Simulation summary

Ge5Si11 [Pm] by PBE -> calculated smallest direct gap 0.379 eV
SiO2 [Pccn], -0.8% biaxial strain in the (100) plane by Tersoff (force field) -> volume 14.6 Å³ per atom [expt.: unstrained SiO2 (P3221): volume = 12.57 Å³/atom (diffraction)]
inverse perovskite La₃InN, biaxial ε_∥ = -3%, (001) plane by r2SCAN -> density of states within about 0.2 eV of the Fermi level 0.443 states/eV per atom, energy relative to the unstrained cell 25.09 meV/atom, mean in-plane stress, positive in tension -5.167 GPa
wurtzite lithium chloride by PET-OMAD-S (machine-learned potential) -> energy relative to the rocksalt structure 15.79 meV/atom
spinel sodium tungstate by PBE -> mean electron mass 0.54 electron masses
orthorhombic AlB₅P₆ [#38] by rev-vdW-DF2 -> energy of formation 0.11 eV per atom
monoclinic InBPAs [#6] by PBEsol -> mean distance from the B site to its 4 nearest neighbours 2.116 Å
trigonal TiNbCrN₃ [#156] by SevenNet-0 (machine-learned potential) -> energy of formation -1.01 eV per atom
cubic ordered BaZr₀.₅Ti₀.₅O₃ [#225] by PBEsol -> energy of formation -3.31 eV per atom
VC [P-6m2] by r2SCAN -> density of states at the Fermi level 1.039 states/eV per atom, mean Fermi velocity 2.756 10⁵ m/s
VMoS₄, two-dimensional (2D) nanosheet by LDA (VWN) -> density of states within about 0.2 eV of the Fermi level 0.542 states/eV per atom
monoclinic Co₂Nb₂O₇ [#15] by PBE+U -> largest spin moment on one atom 2.680 μB
monoclinic Au₂P₃ [#12] by PBEsol -> energy of formation -0.12 eV per atom [expt.: formation enthalpy = -23.3 kcal/mol (298 K)]
trigonal ordered Sc₀.₂₅In₀.₂₅Al₀.₅N [#156], -3% (10-10) biaxial strain, out-of-plane dimension fixed by GW (G0W0@PBE) -> calculated band gap 2.73 eV
Hf6CN3 [Pm], +0.75% biaxial strain in the (100) plane by PBEsol -> volume 13.9 Å³ per atom
3R-MoSSe [R3m] by PBE+D3(BJ) -> volume 18.4 Å³ per atom